Computed values

Ca$_6$ZrS$_8$ [Fm$\bar{3}$m] by DFT (r2SCAN) -> cell volume per atom 24.1 Å³/atom
α-sulphur [Fddd], nonmagnetic calculation by r2SCAN+rVV10 -> cell volume per atom 25.0 Å³/atom; vs experiment: S (Fddd): volume 25.76 Å³/atom (298 K, diffraction)
D023 hafnium trialuminide [I4/mmm] by revTPSS -> cell volume per atom 16.8 Å³/atom
CaCrF$_5$ [C2/c] by r2SCANh -> cell volume per atom 14.0 Å³/atom; vs experiment: volume 14.11 Å³/atom (diffraction)
LiAgF$_2$ [R$\bar{3}$m] by DFT (r2SCAN) -> cell volume per atom 11.8 Å³/atom
Li$_3$Nb$_4$O$_{12}$ [P1] by DFT (r2SCAN) -> cell volume per atom 11.3 Å³/atom
InNbO$_3$ [Fd$\bar{3}$m] by DFT (r2SCAN) -> cell volume per atom 14.8 Å³/atom
Ag$_2$SiS$_3$ [P2$_1$/c] by DFT (r2SCAN) -> cell volume per atom 21.5 Å³/atom
anti-Ruddlesden-Popper Sr$_4$Sb$_2$O by r2SCAN+rVV10 -> cell volume per atom 30.2 Å³/atom
Nd3Pt8Ga3 [C2/m] by DFT (r2SCAN) -> cell volume per atom 19.0 Å³/atom
hexagonal cadmium(II) telluride by DFT (r2SCAN) -> cell volume per atom 35.3 Å³/atom; vs experiment: CdTe (F-43m): volume 34.01 Å³/atom (diffraction)
Sc2Ni2Si3 [Cmcm] by DFT (r2SCAN) -> cell volume per atom 14.6 Å³/atom
BaMg$_2$(PO$_4$)$_2$ [P$\bar{3}$] by DFT (r2SCAN) -> cell volume per atom 15.3 Å³/atom
Li2MgSnSe4 [I-4] by DFT (r2SCAN) -> cell volume per atom 25.8 Å³/atom
Th$_3$PS$_2$ [Immm] by DFT (r2SCAN) -> cell volume per atom 24.1 Å³/atom
Mn$_6$CoRu [Cmmm], nonmagnetic calculation by DFT (r2SCAN) -> cell volume per atom 10.8 Å³/atom
Th2C2As [C2/c] by DFT (r2SCAN) -> cell volume per atom 20.5 Å³/atom
Ba$_2$HOI [Cmme] by r2SCAN+rVV10 -> cell volume per atom 28.0 Å³/atom
Y$_3$Ni$_2$Si$_2$ [Immm] by DFT (r2SCAN) -> cell volume per atom 20.1 Å³/atom
InIrO$_4$ [P2$_1$/c] by DFT (r2SCAN) -> cell volume per atom 11.8 Å³/atom
SrBiFeTiO$_6$ [R3] by r2SCAN+U -> cell volume per atom 12.4 Å³/atom
PtS-type platinum monoxide by r2SCAN+rVV10 -> cell volume per atom 12.8 Å³/atom; vs experiment: volume 12.34 Å³/atom (diffraction)
FeNi$_5$ [C2/m] by DFT (r2SCAN) -> cell volume per atom 10.7 Å³/atom
Ti3SnN [Pm-3m] by DFT (r2SCAN) -> cell volume per atom 14.9 Å³/atom